DFT results

[r2SCAN meta-GGA] hexagonal BiWI [P-6m2, No. 187], pressure: 4 GPa: calculated bandgap energy = 0.00 eV
[DFT-LDA] ZrTa3C4 [Pmmm] (remark: doubtful: the k-mesh, or the interpolation on it, may be too coarse): density of states at the Fermi level = 0.362 states/eV per atom
[GGA-PBE] DyY2O4Cl [P4/mmm]: magnetization M = 0.62 μB/atom
[GGA-PBE] tetragonal Pt4SiGe3 [I4mm, No. 107]: volume = 16.0 Å^3/atom
[PET-OMAD-S (machine-learned potential)] monoclinic ReTaSe4 [P2/m, No. 10] (remark: doubtful: it includes the strain energy of another functional's geometry): ΔHf = -0.47 eV/atom
[GGA-PBEsol] FeCoO2 [P3m1]: volume = 9.3 Å^3/atom
[GGA-PBEsol] monoclinic NiPdSi2 [P2_1, No. 4], -1.5% uniaxial strain parallel to [001]: largest Si–ligand distance in the first coordination shell = 3.059 angstrom
[GGA-PBE] orthorhombic AgTa [Cmmm, No. 65]: ΔHf = 0.35 eV/atom
[GGA-PBEsol] cubic GaCuK2F6 [Fm-3m, No. 225], pressure: 3 GPa (remark: doubtful): avg. NN distance rNN = 2.116 angstrom
[HSE06@PBE] rhombohedral BiNa2SbO6 [R3, No. 146], biaxially strained by +2% in the (0001) plane, cell otherwise fixed: calculated bandgap energy = 2.56 eV
[DFT-LDA] β-V2Zn2O7, -2.4% uniaxial strain parallel to [100]: strain energy Es = 2.587 meV/atom, longitudinal stress in uniaxial tension (+) or compression (−) = -3.130 GPa
[r2SCAN meta-GGA] orthorhombic CuMg2 [Fddd, No. 70], +2% uniaxial strain parallel to [010]: volume = 17.9 Å^3/atom [experiment: unstrained CuMg2 (Fddd): volume 18.22 Å³/atom (diffraction)]
[MACE-MPA-0 (machine-learned potential)] trigonal Nb3Ta3C2S4 [P-3m1, No. 164]: G_VRH = 42.37 GPa, VRH-averaged elastic modulus E = 117.5 GPa, elastic constant C11 = 274.3 GPa, elastic constant C12 = 109.8 GPa, elastic constant C13 = 130.0 GPa, elastic constant C33 = 278.5 GPa
[GGA-PBEsol] BiSbSeTe2, 2D slab: length of lattice vector a = 4.217 angstrom, avg. NN distance rNN = 2.962 angstrom, out-of-plane distance between the outermost atoms = 7.298 angstrom, distance from tellurium to the closest atom in its first coordination shell = 2.978 angstrom, largest Te–ligand distance in the first coordination shell = 3.219 angstrom
[GGA-PBE] Ni3GeSi2 [Pmm2]: ΔHf = -0.35 eV/atom
[mBJ] Mg2ZnO3 [P-6m2]: hole effective mass (harmonic mean over directions) = 2.696 m_0
[r2SCAN meta-GGA] tetragonal TeSe3 [P4/mmm, No. 123], +1.6% strain along [001], no Poisson relaxation: avg. NN distance rNN = 2.893 angstrom, distance from selenium to the closest atom in its first coordination shell = 2.893 angstrom, largest Se–ligand distance in the first coordination shell = 3.018 angstrom
[GGA-PBE] cubic V2Sr [P4_332, No. 212] (remark: not the ground state): calculated bandgap energy = 0.00 eV
[CHGNet 0.3.0+D3(BJ) (machine-learned potential)] tetragonal Zn4RbAs3 [P4/mmm, No. 123], -0.8% uniaxial strain parallel to [110]: volume = 21.5 Å^3/atom [experiment: unstrained Zn4RbAs3 (P4/mmm): volume 22.52 Å³/atom (200 K, diffraction)]
[r2SCAN+rVV10] triclinic MoWTeSe3 [P1, No. 1]: ΔHf = -0.55 eV/atom
[PBE0@PBE] trigonal Cd3HgS3Se [P3m1, No. 156]: calculated bandgap energy = 1.59 eV
[GGA-PBEsol] rhombohedral Sn3Mg2O5 [R3m, No. 160], with the lattice vectors of Mg2Zn3O5: electronic DOS in a window of about ±0.2 eV centered on the Fermi energy = 0.306 states/eV per atom
[r2SCAN0] Ga4Al2P3As3 [Pm]: calculated lowest direct band-gap energy E_dir = 2.845 eV
[MACE-MPA-0 (machine-learned potential)] rhombohedral Zn3CdO4 [R3m, No. 160]: ΔHf = -1.43 eV/atom
[SevenNet-l3i5 (machine-learned potential)] orthorhombic Hf2SrBaO6 [Imm2, No. 44]: volume = 14.4 Å^3/atom
[GGA-PBE] HgMg2Se3 [P-3m1]: lowest zone-centre optic mode frequency (negative when imaginary) = -43.15 cm^-1
[rSCAN] anatase (TiO2): calculated lowest direct band-gap energy E_dir = 2.846 eV [experiment: smallest direct gap 3.5 eV (anatase)]
[r2SCAN meta-GGA] monoclinic PdPtTi2Si4 [Pm, No. 6], pressure: 5 GPa: calculated bandgap energy = 0.00 eV
[rSCAN] trigonal In2YN3 [P-3m1, No. 164] (remark: doubtful): hole effective mass (harmonic mean over directions) = 0.661 m_0
[r2SCAN meta-GGA] trigonal AlGa4InN6 [P3m1, No. 156]: calculated lowest direct band-gap energy E_dir = 1.236 eV
[GGA-PBEsol] orthorhombic Na6CS [Pmmm, No. 47], pressure: 4.5 GPa: volume = 22.4 Å^3/atom
[PET-OMat-S+D3(BJ) (machine-learned potential)] rhombohedral GaSbSe2Te [R3m, No. 160]: ΔHf = -0.26 eV/atom